DFT results

Zn2InSb2 (space group P-3m1)
functional: r2SCAN+rVV10
cell volume per atom: 24.5 A^3/atom

MgRuB2 (space group Pnma)
functional: r²SCAN
cell volume per atom: 10.9 A^3/atom

Ba4CaCu2Fe4F28 (space group C2)
functional: r2SCAN+U
cell volume per atom: 13.9 A^3/atom

Ca3Au9Si2 (space group Pnnm)
functional: r²SCAN
cell volume per atom: 19.9 A^3/atom

TlAgMgF6 (space group P42nm)
functional: r²SCAN
cell volume per atom: 14.4 A^3/atom

La12Ga6C (space group R-3)
functional: r²SCAN
cell volume per atom: 30.9 A^3/atom

RbBr·H2O (space group Pmma)
functional: r2SCAN+rVV10
cell volume per atom: 22.4 A^3/atom

ErHSe (space group P-6m2)
functional: r²SCAN
cell volume per atom: 16.0 A^3/atom

ZrIrCu4 (space group F-43m)
functional: r²SCAN
cell volume per atom: 13.2 A^3/atom

PbGeO3 (space group R-3)
functional: r²SCAN
cell volume per atom: 17.1 A^3/atom
lab value: volume 17.08 Å³/atom (293 K, diffraction)

HfNb3Co8 (space group R3m)
functional: r²SCAN
cell volume per atom: 13.2 A^3/atom

ZnInGaTe2S2 (space group C2)
functional: r2SCAN+rVV10
cell volume per atom: 27.1 A^3/atom